Calculated properties

crystal  symmetry  case  theory  remark  result  measured
MnFe3  Cmmm  -  DFT-PBEsol  -  magnetic moment per atom 1.77 Bohr magnetons per atom  -
tetragonal CsAgO  I4/mmm  -  DFT-PBEsol  -  density 5.410 g/cm^3; average nearest-neighbor distance ⟨dNN⟩ 2.338 Å; lattice parameter a 10.14 Å; lattice parameter c 6.134 Å; mean interatomic distance between silver and its 2 nearest neighbouring atoms 2.035 Å  a = 10.243, c = 6.168 Å (diffraction); CsAgO (KAgO type, I-4): density 5.26 g/cm³ (X-ray density)
GaAl2P3  C222  Sn substituting for Al (site 1 of 3), 1 in 8  DFT-PBE  doubtful: it includes the strain energy of another functional's geometry  substitutional energy 2.14 eV  -
orthorhombic Ag₂Se (silver selenide)  Cmcm  (100) surface plane, 6.9 Å slab  HSE06@PBE  -  calculated bandgap 1.92 eV  bulk Ag2Se (orthorhombic, P212121): band gap 0.15 eV
LiIn2Ag  P4/mmm  -  DFT (r2SCAN)  -  mean atomic volume 20.0 Å3/atom  -
rhombohedral Zr₃N₂  R3̄c  substitutional C on the N site (C(N)), 1 in every 12 substituted  DFT (r2SCAN)  -  average DOS within approximately ±0.4 eV of the Fermi level 0.462 states/eV per atom  -
(112̄0)-oriented wurtzite indium nitride surface  -  10.6 Å slab  hybrid DFT (HSE06)  -  calculated bandgap 1.13 eV  bulk InN (P63mc): band gap 0.7 eV (approximate)
cubic SnSi₃Ge₄  P4̄3m  -  GFN1-xTB (tight binding)  -  mean atomic volume 24.1 Å3/atom  -
CdZnCl2Br2  Cm  sheet, 2 layers  PBE+rVV10L  -  calculated bandgap 3.30 eV  -
tetragonal zinc phosphide  -  neutral Li interstitial (Liᵢ), supercell of 40 atoms, under phosphorus-rich conditions  DFT-PBEsol  doubtful: it includes the strain energy of another functional's geometry  formation energy E_f -0.68 eV  -
ZrHfN2  P4/mmm  neutral Hf-on-Zr antisite, 32-atom cell  DFT (LDA)  -  average DOS within approximately ±0.4 eV of the Fermi level 0.291 states/eV per atom  -
(001)-oriented B1 silicon carbide surface  -  8.1 Å slab  DFT (LDA)  -  electron work function 4.87 eV  SiC (phase not stated): work function 3.5 eV (effective Richardson value, thermionic emission)
trigonal AgInS₂ (silver indium sulfide)  P3m1  (112̄0) surface plane, 6.1 Å slab  DFT (LDA)  -  E_vac − E_CBM 4.87 eV  -
BaMg₂  -  film, in (101̄0) orientation,, ca. 11 Å thick  DFT (r2SCAN)  -  average DOS within approximately ±0.2 eV of the Fermi level 0.900 states/eV per atom  -
(100)-oriented beta-NaFeO2-type zinc germanium nitride surface  -  10.9 Å slab  PET-OMAD-S (machine-learned potential)  -  surface energy σ 1.69 J m-2  -
(100)-oriented tetragonal LaNiSi surface  I4₁md  10.5 Å slab  PET-OMat-S (machine-learned potential)  -  surface energy σ 1.14 J m-2  -
triclinic HfTiSi₂O₈  P1  -  DFT-PBE  doubtful  mean atomic volume 19.6 Å3/atom  -
AgW3  Fm-3m  -  EAM (force field)  doubtful: the cell is unstable against strain in DFT  K0 283 GPa  -
orthorhombic SnSiGe₂  Pmn2₁  substitutional Ga on the Sn site (Ga(Sn)), 1 in every 8 substituted  DFT (LDA)  -  average DOS within approximately ±0.4 eV of the Fermi level 0.097 states/eV per atom  -
rhombohedral Zn₄TeSe₃  R3m  neutral Zn antisite on the Se site (Zn(Se)) (site 3 of 3), 32-atom supercell, elemental reference states  MACE-MPA-0 (machine-learned potential)  -  formation energy E_f 3.24 eV  -
Sc2O3  R-3c  -  MACE-MPA-0 (machine-learned potential)  -  K0 163 GPa  Sc2O3 (Ia-3): bulk modulus 189 GPa (powder, equation of state)
trigonal Si₆Ge₅Sn  P3m1  -  DFT (r2SCAN)  -  lattice parameter a 3.973 Å; lattice parameter c 19.51 Å  -
Nb3Mo3Al2C4  P-3m1  -  MACE-MPA-0 (machine-learned potential)  -  Voigt–Reuss–Hill shear modulus 103.0 GPa; E_Hill 260.9 GPa; C11 328.9 GPa; C12 124.7 GPa; C13 124.8 GPa; C33 274.5 GPa  -
monoclinic Sb₄Se₃Te₃  Cm  two-dimensional (2D) nanosheet, 1L  PBE+D3(BJ)  -  effective mass of electrons 0.11 mₑ  -